Crystal  Space group  Case  Method  Remark  Result  measured
Zr₃TiSe₈ (zirconium titanium selenide)  R3̄m, rhombohedral  pressurized to 1 GPa  HSEsol  -  calculated band gap 0.42 eV  -
C₄H₁₁NO₂S  Pmn2₁, orthorhombic  +3.38% shear deformation between [100] and [001]  HSE06+D3  -  average electron effective mass 1.02 mₑ  -
Ta-W compound Ta₇W  Cmmm, orthorhombic  -  EAM (force field)  -  lowest ω_opt(Γ) (< 0 if imaginary) 86.94 cm⁻¹  -
Au-Ag-Sn compound Au₃AgSn₃  Cm, monoclinic  -  BEEF-vdW  -  N(E) within ~0.2 eV of E_F 0.357 states/eV per atom  -
CaIrO₃ (calcium iridium oxide)  P6₃22, hexagonal  ε_biax = +1.5% in the (0001) plane  HSE  -  calculated band gap 0.00 eV  unstrained CaIrO3 (post-perovskite, Cmcm): band gap 0.34 eV (resistivity)
KGeP  P6₃mc, hexagonal  -  HSE  -  calculated E_g^dir 1.550 eV  -
TiNb₆Ge (titanium niobium germanide)  Amm2, orthorhombic  -  MACE-MPA-0 (machine-learned potential)  without LO-TO splitting  highest optical phonon frequency at Γ 236 cm⁻¹  -
BiTe₂I₄  P1̄, triclinic  -  PBEsol+D3(BJ)  doubtful: it includes the strain energy of another functional's geometry  E_f -0.51 eV atom⁻¹  -
ScHf3C2O2  P3m1  -  MACE-MPA-0 (machine-learned potential)  -  C44 21.13 GPa; ν (Hill average) 0.343  -
GdMnRuGe₂ (gadolinium manganese ruthenium germanide)  I4̄m2, tetragonal  +3% equibiaxial strain in (001), other strain components zero  r²SCAN  -  calculated band gap 0.00 eV  -
Mg-La-Ni compound MgLaNi  C2/m, monoclinic  pressurized to 2 GPa  HSE  -  N(E) within ~0.2 eV of E_F 0.483 states/eV per atom  -
C₂H₆Hg₂O₆S₂  C2/c, monoclinic  pressurized to 4.5 GPa  MS0  -  calculated E_g^dir 3.303 eV  -
Zr2C  P-3m1  -  GGA-PBEsol  -  atomic volume 16.8 Å^3/atom  -
Mo-Co-Al compound MoCo₂Al₃  P4/mmm, tetragonal  -  SCAN  -  atomic volume 12.4 Å^3/atom  -
LiCdI3  C2/m  -  HSE06+D3  -  atomic volume 38.0 Å^3/atom  -
Sn₃ReS₆Se₂  Pm, monoclinic  -  HSE  -  highest spin magnetic moment among all atomic sites 1.523 μB  -